DFT results

Task: estimate the DFT-r2SCAN result for a trigonal BeN2Ti(01-13) slab (space group No. 156).
Answer: surface formation energy 1.63 J/m2

Task: estimate the DFT-r2SCAN result for orthorhombic La2O6W (space group No. 70).
Answer: net magnetization 0.00 μB per atom

Q: What does r2SCAN+rVV10 give for rhombohedral Ag2Cl6Te (space group No. 148)?
A: The volume is 24.9 Å³/atom.

Q: What does DFT-HSE06 give for triclinic B8CuF32GdMg2 (space group No. 2)?
A: The calculated band gap E_g is 2.77 eV.

Task: estimate the DFT-r2SCAN result for orthorhombic Ge2SrTeY2 (space group No. 59).
Answer: volume 27.3 Å³/atom

Task: estimate the DFT-HSE06 result for tetragonal Bi2NiO4 (space group No. 130).
Answer: calculated band gap E_g 2.35 eV

Task: estimate the PBE0 result for CoAlO3 (space group R3c).
Answer: net magnetization 0.00 μB per atom

Q: What does DFT-r2SCAN give for orthorhombic In2Pd11Ti7 (space group No. 44) (remark: the magnetic order is undecided)?
A: The net magnetization is 0.08 μB per atom.

Q: What does r2SCAN+U (on a learned potential's structures, which DFT didn't relax again where its forces were small, with any size correction from that potential's own relaxations) give for cubic Mg3O4V (space group No. 221) (ion: O, by: vacancy, charge: 0, directions: 1)?
A: The neutral oxygen vacancy migration barrier along the lowest-energy path is 4.65 eV.

Q: What does DFT-r2SCAN give for tetragonal Ga4Ni (space group No. 139)?
A: The calculated band gap E_g is 0.00 eV.

Q: What does DFT-r2SCAN give for α-bismuth triborate?
A: The bulk elastic modulus is 52 GPa.
In experiments on BiB3O6 (C2), the bulk modulus is 38 GPa (high-pressure powder XRD).

Task: estimate the DFT-r2SCAN result for ZrRhAs (space group P63mc).
Answer: ΔH_f -1.11 eV per atom

Task: estimate the DFT-r2SCAN result for a monoclinic RhSc4Sn4(11-5) slab (space group No. 12).
Answer: work function 4.16 eV

Task: estimate the r2SCAN+rVV10 result for rhombohedral BaBiSbTe (space group No. 160).
Answer: net magnetization 0.00 μB per atom

Task: estimate the a hybrid's calculation of manganese's light (HSE06 ΔSCF on r2SCAN+U's structure, scaled to measurement) result for Na7Mg8Au7HfSn3Sb2O28 (space group P1).
Answer: E_em(Mn²⁺) 1.65 eV

Q: What does DFT-r2SCAN give for Pt2Pb2Te (space group P63mc)?
A: The ΔH_f is -0.24 eV per atom.